Simulation summary

In the lab, MgSiO3 (enstatite, Pbca) shows a band gap of 8.8 eV (300 K, normal-incidence specular reflectance). We ran sX-LDA on magnesium metasilicate post-perovskite and found that its calculated largest spacing between adjacent energy levels near the Fermi level is 6.824 eV and its calculated HOMO-LUMO gap is 6.824 eV.
When Sn-site Si in Mg₂SnGeN₄ (space group Pmn2₁) (1 of 4 replaced) is calculated with DFT-HSE06, the calculated largest spacing between adjacent energy levels near the Fermi level is 3.039 eV and the calculated HOMO-LUMO gap is 3.039 eV.
We ran DFT-r2SCAN on the strontium magnesium copper arsenide Sr₃Mg₂Cu₂As₄ (space group P3̄m1) and found that its calculated largest spacing between adjacent energy levels near the Fermi level is 0.586 eV and its calculated HOMO-LUMO gap is 0.586 eV.
We ran DD-RSH-CAM on Cl-site I (12-fold site) in barium strontium chloride Ba₂SrCl₆ (space group P6̄2m) (1 of 36 replaced) and found that its calculated largest spacing between adjacent energy levels near the Fermi level is 6.461 eV and its calculated HOMO-LUMO gap is 6.461 eV.
When undoped CuAlSe2 (I-42d) is measured, the band gap is 2.67 eV (295 K). We ran DFT-r2SCAN on B substituting for Al in chalcopyrite CuAlSe2 (space group I-42d) (1 in 8) and found that its calculated largest spacing between adjacent energy levels near the Fermi level is 1.525 eV and its calculated HOMO-LUMO gap is 1.525 eV.
We ran DFT-PBEsol on a neutral K vacancy in CsKAgSb (space group Ama2) (32-atom cell) (remark: doubtful: the moment doesn't fit the electron count, so bands are partly filled on this k-mesh) and found that its calculated largest spacing between adjacent energy levels near the Fermi level is 1.136 eV and its calculated HOMO-LUMO gap is 0.000 eV.
When Se substituting for Cl in LiH2OCl (space group Pmma) (1 in 8) is calculated with DFT-HSE06, the calculated largest spacing between adjacent energy levels near the Fermi level is 3.379 eV, the calculated HOMO-LUMO gap is 1.854 eV, the total magnetization of the cell is 1 μ_B and the largest local spin magnetic moment μ_spin is 0.479 μ_B.
When Cs-site Sr in cesium sodium phosphide CsNa₂P (space group Pmmn) (1 of 8 replaced) is calculated with DFT-r2SCAN, the calculated largest spacing between adjacent energy levels near the Fermi level is 0.571 eV and the calculated HOMO-LUMO gap is 0.000 eV.